Formula; Space group; experiment; Method; Remark; Result
Y3PdAg2; P4/mmm; -; PET-OMat-S (machine-learned potential); -; "elastic constant C44 29.49 GPa; Poisson's ratio (Hill average) 0.367; longitudinal speed of sound in a polycrystal 3.700 km/s; transverse speed of sound in a polycrystal 1.698 km/s; elastic Debye temperature 199.3 K"
ordered Cd0.6Zn0.4S0.8Te0.2; R3m; -; PET-MAD-S 1.6 (machine-learned potential); -; "elastic constant C44 16.09 GPa; Poisson's ratio (Hill average) 0.352; longitudinal speed of sound in a polycrystal 4.175 km/s; transverse speed of sound in a polycrystal 1.996 km/s; elastic Debye temperature 229.4 K"
LaZrCu2Ga2; P-6m2; -; PET-MAD-S 1.6 (machine-learned potential); -; "elastic constant C44 32.20 GPa; Poisson's ratio (Hill average) 0.294; longitudinal speed of sound in a polycrystal 4.414 km/s; transverse speed of sound in a polycrystal 2.384 km/s; elastic Debye temperature 294.8 K"
Zr4O2SbS; P-6m2; -; PBEsol; -; "elastic constant C44 87.82 GPa; Poisson's ratio (Hill average) 0.323; longitudinal speed of sound in a polycrystal 5.771 km/s; transverse speed of sound in a polycrystal 2.950 km/s; elastic Debye temperature 392.8 K"
ordered Hg0.75Zn0.25Se; I-42m; -; SevenNet-0 (machine-learned potential); -; "elastic constant C44 17.04 GPa; Poisson's ratio (Hill average) 0.377; longitudinal speed of sound in a polycrystal 2.925 km/s; transverse speed of sound in a polycrystal 1.300 km/s; elastic Debye temperature 142.2 K"
ordered Mg0.8Zn0.2O; R-3m; -; rigid-ion Morse (force field); -; "elastic constant C44 99.95 GPa; Poisson's ratio (Hill average) 0.251; longitudinal speed of sound in a polycrystal 8.517 km/s; transverse speed of sound in a polycrystal 4.911 km/s; elastic Debye temperature 768.4 K"
HfRhPt; P63/mmc; -; PET-MAD-S 1.6 (machine-learned potential); -; "elastic constant C44 32.99 GPa; Poisson's ratio (Hill average) 0.370; longitudinal speed of sound in a polycrystal 4.110 km/s; transverse speed of sound in a polycrystal 1.867 km/s; elastic Debye temperature 247.3 K"
ordered Cd0.2Hg0.2Zn0.6S; R3m; -; PET-OMat-S+D3(BJ) (machine-learned potential); -; "elastic constant C44 22.16 GPa; Poisson's ratio (Hill average) 0.337; longitudinal speed of sound in a polycrystal 4.407 km/s; transverse speed of sound in a polycrystal 2.186 km/s; elastic Debye temperature 261.6 K"
LiTiRuP; F-43m; -; optPBE-vdW; -; "elastic constant C44 101.2 GPa; Poisson's ratio (Hill average) 0.311; longitudinal speed of sound in a polycrystal 6.453 km/s; transverse speed of sound in a polycrystal 3.381 km/s; elastic Debye temperature 479.7 K"
AgScS2; I-42d; -; PET-MAD-S 1.6 (machine-learned potential); -; "elastic constant C44 9.80 GPa; highest zone-centre vibration of the computed cell 344.1 cm⁻¹; Poisson's ratio (Hill average) 0.437; longitudinal speed of sound in a polycrystal 4.208 km/s; transverse speed of sound in a polycrystal 1.409 km/s; elastic Debye temperature 165.0 K"
BaCaPBr; R3m; -; PET-OMat-S+D3(BJ) (machine-learned potential); -; "elastic constant C44 19.57 GPa; Poisson's ratio (Hill average) 0.258; longitudinal speed of sound in a polycrystal 3.881 km/s; transverse speed of sound in a polycrystal 2.216 km/s; elastic Debye temperature 232.9 K"
SrZnSi2N4; I-4; -; PET-OMAD-S+D3(BJ) (machine-learned potential); -; "elastic constant C44 92.86 GPa; Poisson's ratio (Hill average) 0.314; longitudinal speed of sound in a polycrystal 6.971 km/s; transverse speed of sound in a polycrystal 3.628 km/s; elastic Debye temperature 536.9 K"
YTiZr; P3m1; -; SevenNet-l3i5 (machine-learned potential); -; "elastic constant C44 4.84 GPa; Poisson's ratio (Hill average) 0.446; longitudinal speed of sound in a polycrystal 3.974 km/s; transverse speed of sound in a polycrystal 1.239 km/s; elastic Debye temperature 144.8 K"
HfRhBi; F-43m; -; PBEsol; -; "elastic constant C44 54.96 GPa; Poisson's ratio (Hill average) 0.325; longitudinal speed of sound in a polycrystal 4.104 km/s; transverse speed of sound in a polycrystal 2.088 km/s; elastic Debye temperature 251.8 K"
La2Pd2PSbO2; P4mm; -; SevenNet-0 (machine-learned potential); doubtful: it relaxed to a cell whose proportions differ from the given one's by over 8%; "elastic constant C44 30.33 GPa; Poisson's ratio (Hill average) 0.348; longitudinal speed of sound in a polycrystal 4.160 km/s; transverse speed of sound in a polycrystal 2.006 km/s; elastic Debye temperature 248.2 K"
ordered Zn0.4Cd0.6Te; I-4m2; -; PET-OMat-S (machine-learned potential); -; "elastic constant C44 22.29 GPa; Poisson's ratio (Hill average) 0.312; longitudinal speed of sound in a polycrystal 3.264 km/s; transverse speed of sound in a polycrystal 1.705 km/s; elastic Debye temperature 176.2 K"
InGaAl4N6; P3m1; -; PET-MAD-S 1.6 (machine-learned potential); -; "elastic constant C44 86.95 GPa; Poisson's ratio (Hill average) 0.264; Vickers hardness (empirical estimate) 15.68 GPa; longitudinal speed of sound in a polycrystal 8.418 km/s; transverse speed of sound in a polycrystal 4.765 km/s; elastic Debye temperature 701.0 K"
ordered HgSe0.2Te0.8; I-4m2; -; PBEsol; -; "elastic constant C44 20.36 GPa; Poisson's ratio (Hill average) 0.356; longitudinal speed of sound in a polycrystal 2.801 km/s; transverse speed of sound in a polycrystal 1.326 km/s; elastic Debye temperature 138.1 K"
AgCuAl4; P3m1; -; PET-OMAD-S (machine-learned potential); -; "elastic constant C44 26.02 GPa; Poisson's ratio (Hill average) 0.356; longitudinal speed of sound in a polycrystal 5.057 km/s; transverse speed of sound in a polycrystal 2.391 km/s; elastic Debye temperature 322.2 K"
Cd2AsBr; I-42d; -; PET-OMAD-S (machine-learned potential); -; "elastic constant C44 14.08 GPa; Poisson's ratio (Hill average) 0.369"
Zr5Zn; P-62m; -; PET-MAD-S 1.6 (machine-learned potential); -; "elastic constant C44 27.48 GPa; Poisson's ratio (Hill average) 0.353; longitudinal speed of sound in a polycrystal 4.241 km/s; transverse speed of sound in a polycrystal 2.019 km/s; elastic Debye temperature 242.2 K"
gold (Au); Fm-3m; C44 = 42.3 GPa (single crystal, 298 K), Poisson's ratio = 0.42 (fcc), longitudinal speed of sound = 3.24 km/s (approximate), transverse speed of sound = 1.2 km/s (polycrystal, 295 K), Debye temperature = 165 K (fcc, 0 K, calorimetric); r2SCAN; -; "elastic constant C44 26.54 GPa; Poisson's ratio (Hill average) 0.442; longitudinal speed of sound in a polycrystal 3.109 km/s; transverse speed of sound in a polycrystal 1.004 km/s; elastic Debye temperature 130.8 K"
CsKOsO4; I-4; -; MACE-MPA-0 (machine-learned potential); -; "elastic constant C44 1.28 GPa; Poisson's ratio (Hill average) 0.415; longitudinal speed of sound in a polycrystal 2.454 km/s; transverse speed of sound in a polycrystal 0.938 km/s; elastic Debye temperature 105.8 K"
CoAuSn4; P4/mmm; -; PET-OMat-S (machine-learned potential); -; "elastic constant C44 12.45 GPa; Poisson's ratio (Hill average) 0.376; longitudinal speed of sound in a polycrystal 3.239 km/s; transverse speed of sound in a polycrystal 1.443 km/s; elastic Debye temperature 170.8 K"
Nb3Mn2Pd; P4/mmm; -; SevenNet-0 (machine-learned potential); -; "elastic constant C44 57.55 GPa; Poisson's ratio (Hill average) 0.382; longitudinal speed of sound in a polycrystal 5.588 km/s; transverse speed of sound in a polycrystal 2.441 km/s; elastic Debye temperature 330.1 K"
W4V2CN5; P3m1; -; PET-OMAD-S (machine-learned potential); -; "elastic constant C44 188.5 GPa; Poisson's ratio (Hill average) 0.278; longitudinal speed of sound in a polycrystal 6.615 km/s; transverse speed of sound in a polycrystal 3.669 km/s; elastic Debye temperature 574.1 K"
HfNbMo3; R3m; -; MACE-MPA-0 (machine-learned potential); -; "elastic constant C44 106.0 GPa; Poisson's ratio (Hill average) 0.357; longitudinal speed of sound in a polycrystal 5.657 km/s; transverse speed of sound in a polycrystal 2.664 km/s; elastic Debye temperature 346.0 K"
ordered Cd0.4Hg0.6S0.2Te0.8; R3m; -; PBEsol; -; "elastic constant C44 12.54 GPa; Poisson's ratio (Hill average) 0.355; longitudinal speed of sound in a polycrystal 2.987 km/s; transverse speed of sound in a polycrystal 1.416 km/s; elastic Debye temperature 148.8 K"
Cd2GeSe4; I-4; -; PET-MAD-S 1.6 (machine-learned potential); -; "elastic constant C44 21.47 GPa; Poisson's ratio (Hill average) 0.284; longitudinal speed of sound in a polycrystal 3.237 km/s; transverse speed of sound in a polycrystal 1.778 km/s; elastic Debye temperature 196.3 K"
BaB2HfO6; R-3c; -; SevenNet-l3i5 (machine-learned potential); -; "elastic constant C44 19.26 GPa; Poisson's ratio (Hill average) 0.323; longitudinal speed of sound in a polycrystal 5.074 km/s; transverse speed of sound in a polycrystal 2.595 km/s; elastic Debye temperature 364.1 K"
TiSi2Se6; P-31m; -; MACE-MPA-0 (machine-learned potential); -; "elastic constant C44 30.40 GPa; Poisson's ratio (Hill average) 0.329; longitudinal speed of sound in a polycrystal 4.679 km/s; transverse speed of sound in a polycrystal 2.365 km/s; elastic Debye temperature 285.8 K"
BaGeP2; I-42d; -; SevenNet-0 (machine-learned potential); -; "elastic constant C44 10.25 GPa; Poisson's ratio (Hill average) 0.385; longitudinal speed of sound in a polycrystal 3.736 km/s; transverse speed of sound in a polycrystal 1.616 km/s; elastic Debye temperature 183.0 K"